First-principles data

PBEsol run on Cd2HgSeTe2 (space group P3m1), (0001) plane strained biaxially by +1.5% finished: atomic volume = 32.9 Å³ per atom
PBEsol run on half-Heusler TaFeSb (space group F-43m) finished: atomic volume = 17.0 Å³ per atom
r2SCAN run on TlSbO3 (space group R-3) finished: atomic volume = 18.1 Å³ per atom [expt.: TlSbO3 (P6322): volume 17.40 Å³/atom (diffraction)]
PET-OMat-S (machine-learned potential) run on calcite-type magnesium carbonate, under uniaxial strain of +2.4% in the [11-20] direction finished: atomic volume = 9.8 Å³ per atom [expt.: unstrained MgCO3 (R-3c): volume 9.31 Å³/atom (diffraction)]
PBE run on TlPbI3 (space group Pm-3m) finished: atomic volume = 51.1 Å³ per atom [expt.: TlPbI3 (Cmcm): volume 40.81 Å³/atom (diffraction)]
SevenNet-l3i5 (machine-learned potential) run on Pb2SSe (space group R-3m), started as Cm finished: atomic volume = 28.6 Å³ per atom
PET-OMat-S (machine-learned potential) run on barium metaplumbate (space group P63/mmc) finished: atomic volume = 18.4 Å³ per atom [expt.: BaPbO3 (C2/m): volume 15.47 Å³/atom (diffraction)]
PBEsol run on Cd2HgS2Se (space group P3m1) finished: atomic volume = 26.2 Å³ per atom